formula & symmetry & system & theory & remark & electron affinity [eV] & lab value \\
\hline
MgZnO₂ (101̄0) surface & R3̄m & film thickness 4.4 Å & DFT (PBE) & - & 3.28 & - \\
Sb₄Se₃S₃ & Pmn2₁ & sheet, layer count 2 & r2SCAN+D3(BJ) & - & 4.21 & - \\
alpha-GeSe & Pnma & sheet, 2 layers & HSE06@PBE & - & 3.31 & GeSe (Pnma): electron affinity 4.27 eV (ionisation energy less the band gap) \\
SrCl₂ (100) surface & Pnnm & film thickness 9.9 Å & r2SCAN meta-GGA & - & 2.03 & - \\
Pd₂TeSe₃ & P2₁ & sheet, layer count 2 & rev-vdW-DF2 & doubtful & 4.42 & - \\
alpha-cristobalite SiO2 & P41212 & (100) surface, 7.6 Å film & DFT (PBE) & - & 2.49 & SiO2 (amorphous): electron affinity 0.9 eV (300 K, approximate) \\
SnGeS2Se2 & Pm & sheet, 3 layers & PBE0@PBE & doubtful & 4.99 & - \\
beta-Ga₂O₃ (100) surface & C2/m & film thickness 11.9 Å & HSE06@PBE & - & 4.44 & electron affinity 4 eV (single crystal, (100) face, photoemission spectroscopy) \\
Sb₄Se₃Te₃ (010) surface & C2/m & film thickness 4.2 Å & DFT (PBE) & - & 3.62 & - \\
tetragonal SiS2 & I-42d & (110) surface, 5.7 Å film & PBE0@PBE & - & 3.83 & - \\
SrCu₂O₃ (100) surface & Pmmn & film thickness 4.0 Å & DFT (PBE) & - & 4.45 & - \\
orthorhombic CrVO₄ (110) surface & Cmcm & film thickness 13.9 Å & DFT (PBE) & - & 4.72 & - \\
In₃Al₂GaP₃As₃ (010) surface & Cm & film thickness 18.4 Å & revPBE & - & 3.88 & - \\
CdSiN₂ (112̄0) surface & R3m & film thickness 7.8 Å & DFT (PBE) & - & 4.55 & - \\
ferruccite (NaBF4) & Cmcm & (001) surface, 6.9 Å film & PBE+D3(BJ) & - & 1.38 & - \\
BN & - & sheet & HSE06@PBE & - & 0.99 & - \\
Ga2TeSe & R3m & sheet, 1 layer & PBEsol+D3(BJ) & doubtful & 3.91 & - \\
α-MgCl₂ & R3̄m & sheet, number of layers: 1 & r2SCAN meta-GGA & - & 1.63 & - \\
Sr2PbO4-type Cd₂SnO₄ (010) surface & - & film thickness 10.0 Å & DFT-LDA & - & 5.63 & - \\
Sn₃GeS₈ & P2/m & sheet, layer count 2 & r2SCAN+D3(BJ) & - & 5.40 & - \\
NaAsF6 & Fm-3m & (001) surface, 8.1 Å film & DFT-LDA & - & 5.05 & - \\
HfZrO₄ (010) surface & Pmmn & film thickness 5.4 Å & DFT (PBE) & - & 2.29 & - \\
brucite H2MgO2 & P-3m1 & sheet, 1 layer & TPSS & - & 0.98 & - \\
AuInTe₂ (112̄0) surface & R3m & film thickness 4.5 Å & DFT (PBE) & - & 3.73 & - \\